Calculated properties

With PW91, we obtain for ordered Sn$_{0.25}$Si$_{0.5}$Ge$_{0.25}$ (space group Fmm2) a V/N of 26.3 A^3/atom.
With SevenNet-0 (machine-learned potential), we obtain for Co2CdSi (space group P4/mmm) a V/N of 13.0 A^3/atom.
Calculations on Pb$_{4}$SnTe$_{5}$ (space group R-3m) with PBEsol yield a V/N of 33.0 A^3/atom.
Calculations on wurtzite aluminum nitride with MACE-MPA-0 (machine-learned potential) yield a V/N of 10.7 A^3/atom. Experimentally, it has a volume of 10.43 Å³/atom (diffraction).
With PW91, we obtain for HfTaMoNb$_{2}$C$_{5}$ (space group Imm2) a V/N of 11.4 A^3/atom.
Calculations on ordered LiTa$_{0.25}$Nb$_{0.75}$O$_{3}$ (space group R3) with r2SCAN yield a V/N of 10.5 A^3/atom.
Calculations on Au$_{3}$Ag$_{4}$In$_{5}$ (space group Cm) with PBE yield a V/N of 21.1 A^3/atom.
Calculations on ordered Si$_{0.75}$Ge$_{0.25}$O$_{2}$ (space group C2) with MACE-MPA-0 (machine-learned potential) yield a V/N of 15.7 A^3/atom.
With SevenNet-l3i5 (machine-learned potential), we obtain for TiV$_{3}$Co$_{2}$Pd$_{2}$Si$_{4}$ (space group Pm) a V/N of 13.3 A^3/atom.
Calculations on CoNiAl$_{2}$ (space group P4/mmm) with PBE yield a V/N of 11.9 A^3/atom.
With GFN1-xTB (tight binding), we obtain for Si$_{8}$GeC$_{7}$ (space group Pm) a V/N of 13.0 A^3/atom.
With PBE, we obtain for Ti2N2O (space group Cmc21) a V/N of 16.7 A^3/atom.